Simulation summary

- InSbCl$_6$ (P312, No. 149): PET-MAD-S 1.6+D3(BJ) (machine-learned potential) elastic stiffness constant C$_{44}$ 2.28 GPa, Hill-averaged Poisson ratio 0.315
- Lu$_3$ScS$_4$F$_4$ (I4mm, No. 107): SevenNet-0+D3(BJ) (machine-learned potential) E$_f$ -3.03 eV per atom
- CuIn$_2$ (R$\bar{3}$m, No. 166): PBEsol min. optical phonon freq. at Γ (imag. as negative) 56.94 cm-1
- BaZnCd3 (I4mm): PET-OMat-S (machine-learned potential) cell volume per atom 27.7 A^3/atom
- ZrFe$_4$Au (F$\bar{4}$3m, No. 216), -1.5% biaxial strain in the (001) plane, other dimensions held: r2SCAN (remark: without LO-TO splitting) maximum zone-center phonon frequency (no LO-TO splitting) 376 cm-1
- Cs3TlF4 (R3m), +1% biaxial strain in the (0001) plane: PBEsol min. optical phonon freq. at Γ (imag. as negative) 35.54 cm-1
- AgAl$_3$P$_2$Se$_2$ (P$\bar{4}$m2, No. 115): PET-OMAD-S (machine-learned potential) elastic stiffness constant C$_{44}$ 34.63 GPa, Hill-averaged Poisson ratio 0.319, longitudinal wave velocity of the polycrystalline aggregate 5.325 km/s, transverse elastic wave velocity in the polycrystal 2.747 km/s, Debye temperature Θ$_D$ from the average sound velocity 325.8 K
- Y$_4$CuIr$_3$ (Im$\bar{3}$m, No. 229): optB88-vdW DOS near E$_F$ (about ±0.4 eV) 0.499 states/eV per atom
- Sr$_2$Sb (I4/mmm, No. 139): HSEsol cell volume per atom 36.5 A^3/atom; vs measured: volume = 36.29 Å³/atom (diffraction)
- BaMgAu2Sn (I-4m2): HSE06 elastic stiffness constant C$_{33}$ 70.30 GPa, elastic stiffness constant C$_{44}$ 27.45 GPa, Hill-averaged Poisson ratio 0.342, longitudinal wave velocity of the polycrystalline aggregate 3.124 km/s, transverse elastic wave velocity in the polycrystal 1.530 km/s, Debye temperature Θ$_D$ from the average sound velocity 173.3 K
- Ba2SrCaO4 (P2/m): r2SCAN electron band mass 0.54 m_0
- zinc tungsten oxide (ZnWO$_4$) (I4$_1$/a, No. 88): HSE06 cell volume per atom 11.7 A^3/atom; vs measured: ZnWO4 (P2/c): volume = 11.07 Å³/atom (293 K, diffraction)
- AgHg2ScSe4 (I-42m): PBEsol cell volume per atom 27.7 A^3/atom
- W$_3$VC$_4$ (Amm2, No. 38): r²SCAN+SOC cell volume per atom 10.1 A^3/atom
- Al$_3$As$_2$Sb (Imm2, No. 44): PET-MAD-S 1.6 (machine-learned potential) Voigt–Reuss–Hill shear modulus 35.01 GPa, E$_{VRH}$ 88.02 GPa, Hill-averaged Poisson ratio 0.257, empirical-model Hv 5.286 GPa, longitudinal wave velocity of the polycrystalline aggregate 5.237 km/s, transverse elastic wave velocity in the polycrystal 2.994 km/s
- BePbSb$_2$ (I$\bar{4}$2d, No. 122), +2% biaxial strain in the (100) plane: HSEsol cell volume per atom 28.8 A^3/atom
- MgAg$_2$Sn (P4/mmm, No. 123): HSE06 cell volume per atom 19.6 A^3/atom
- Sn3S4Se2 (C2/m), -1.5% uniaxial strain along [010]: r²SCAN+D3(BJ) strain energy E$_s$ 2.048 meV atom⁻¹, σ (uniaxial, tension positive) -1.816 GPa
- CSe (Pnma, No. 62), at 1 GPa: HSE06+D3 min. optical phonon freq. at Γ (imag. as negative) -29.51 cm-1
- Hf$_2$Ti$_3$Ir (R$\bar{3}$m, No. 166): HSE06 DOS near E$_F$ (about ±0.2 eV) 0.986 states/eV per atom, Voigt–Reuss–Hill shear modulus 57.95 GPa, E$_{VRH}$ 154.0 GPa, elastic stiffness constant C$_{11}$ 234.0 GPa, elastic stiffness constant C$_{12}$ 101.9 GPa, elastic stiffness constant C$_{13}$ 109.9 GPa
- NbMoSeTe$_3$ (P3m1, No. 156): sX-LDA highest spin magnetic moment among all atomic sites 0.767 Bohr magnetons
- HfGa$_2$Al$_3$ (P$\bar{4}$m2, No. 115): TM cell volume per atom 17.3 A^3/atom
- Sr$_3$CaRh$_4$Sn$_4$ (I4mm, No. 107): HISS computed band gap 0.00 eV
- Hg$_7$Se$_6$Te (R3m, No. 160), at 1 GPa: r2SCAN (remark: without LO-TO splitting) maximum zone-center phonon frequency (no LO-TO splitting) 180 cm-1
- CsY$_2$TlSe$_4$ (P$\bar{6}$m2, No. 187), +0.5% uniaxial strain along [0001]: PBEsol strain energy E$_s$ 0.145 meV atom⁻¹, σ (uniaxial, tension positive) 0.317 GPa
- zinc-blende beryllium monoxide, +1.5% biaxial strain in the (001) plane: r2SCAN cell volume per atom 7.0 A^3/atom; vs measured: unstrained BeO (P63mc): volume = 6.90 Å³/atom (diffraction)
- SrPdF6 (Fm-3m): LDA Voigt–Reuss–Hill shear modulus 20.18 GPa, E$_{VRH}$ 54.54 GPa, elastic stiffness constant C$_{11}$ 161.2 GPa, elastic stiffness constant C$_{12}$ 10.88 GPa, elastic stiffness constant C$_{44}$ 4.69 GPa
- SrAuP (P$\bar{6}$m2, No. 187): HSE06 computed band gap 0.00 eV
- SrCa$_5$Ga$_4$As$_8$ (C2, No. 5): PBEsol E$_f$ -0.85 eV per atom
- ZrSc$_2$Pt$_3$Pd$_3$In$_3$ (Imm2, No. 44), +2% biaxial strain in the (100) plane: HISS computed band gap 0.00 eV
- Ga5AlAs6 (P31m): r2SCAN min. optical phonon freq. at Γ (imag. as negative) 63.02 cm-1, mean κ$_{lat}$ (T = 300 K) 31.33 W m-1 K-1, in-plane (⊥ c) lattice thermal conductivity at room temperature 31.03 W m-1 K-1, κ$_L$ along the c axis at room temperature 31.94 W m-1 K-1, average lattice thermal conductivity of the isotopically pure crystal at room temperature 31.86 W m-1 K-1
- CaIrO3-type magnesium metagermanate, +0.5% biaxial strain in the (100) plane: HSE12 computed band gap 5.21 eV; vs measured: unstrained MgGeO3 (Pbca): optical gap = 5.68 eV (polycrystal, 295 K, diffuse reflectance)